Computed values

According to r2SCAN+SOC, the (10-10) surface of Ta<sub>2</sub>PdAl<sub>3</sub> (P6<sub>3</sub>/mmc) (13.4 Å film) has a DOS within ~0.2 eV of E<sub>F</sub> of 0.530 states/eV per atom.

At the HISS level, Pb replacing Tl in KTlTe<sub>2</sub> (I4/mcm) (1 in 8) shows a largest on-site spin moment of 0.115 μ_B.

At the DFT (r2SCAN) level, a neutral Fe vacancy (13-fold site) in rhombohedral Y2Fe17 (R-3m) (38-atom cell) shows an average outward displacement of the defect's nearest neighbors of 0.015 Å and a maximum atomic displacement in the host lattice of 0.318 Å.

At the r2SCAN+rVV10 level, the (100) surface of CoSn<sub>4</sub> (P4/nbm) (9.3 Å film) shows a DOS within ~0.2 eV of E<sub>F</sub> of 0.640 states/eV per atom.

According to hybrid DFT (HSE06), ordered PuAs<sub>0.25</sub>P<sub>0.75</sub> (Pm-3m) has a theoretical E<sub>gap</sub> of 0.0 eV.

According to DFT (LDA), Mn replacing Cu (site 2 of 4) in Cu<sub>3</sub>In<sub>2</sub>GaSe<sub>6</sub> (C2) (1 in 6) (remark: doubtful: the moment doesn't fit the electron count, so bands are partly filled on this k-mesh) has a theoretical ε(lowest unoccupied) − ε(highest occupied) of 0.000 eV.

At the DFT (r2SCAN) level, the (100) surface of Ir2Sn3 (C2/c) (9.9 Å film) shows a mean nearest-neighbour distance of 2.590 Å, a vertical distance between the film's topmost and bottommost nuclei of 8.410 Å and a shortest interatomic distance d<sub>min</sub> of 2.580 Å.

At the BEEF-vdW level, the (10-10) surface of SrLa<sub>2</sub>Cu<sub>6</sub> (P6/mmm) (6.4 Å film) shows a DOS within ~0.2 eV of E<sub>F</sub> of 0.865 states/eV per atom.

According to r2SCAN+SOC, the (010) surface of Ca3Ir2Ge4 (C2/m) (4.3 Å film) has a work function of 3.8 eV.

According to DFT (PBEsol), silver zinc phosphate (I-4) has a V/N of 14 Å³ per atom. Experimentally, AgZnPO4 (P21/c) has a volume of 14.08 Å³/atom (296 K, diffraction).

At the DFT (LDA) level, the (11-20) surface of BaSbAsO<sub>6</sub> (P312) (5.1 Å film) (remark: doubtful: it includes the strain energy of another functional's geometry) shows a surface energy per unit area of 1.0 J m-2.

According to DFT (PBEsol), MgPb<sub>4</sub>Se<sub>5</sub> (C2/m) has a theoretical E<sub>gap</sub> of 0.4 eV.

At the DFT (PBEsol) level, the (100) surface of Fe<sub>4</sub>CoPt<sub>3</sub> (I4/mmm) (5.6 Å film) shows a work function of 5.0 eV.

According to r2SCAN+D3(BJ), a neutral Zr interstitial in Zr2Sn3Se10 (C2/m) (30-atom cell) has a maximum atomic displacement in the host lattice of 0.401 Å.

At the DFT (LDA) level, the (001) surface of AgCu (Cmmm) (12.4 Å film) shows a DOS within ~0.2 eV of E<sub>F</sub> of 0.291 states/eV per atom.

According to rVV10, a neutral Hf self-interstitial in HfPt<sub>3</sub>S<sub>2</sub>Se<sub>6</sub> (Cm) (24-atom cell) (remark: doubtful: it relaxed to a cell whose proportions differ from the given one's by over 8%) has a DOS within ~0.4 eV of E<sub>F</sub> of 0.321 states/eV per atom.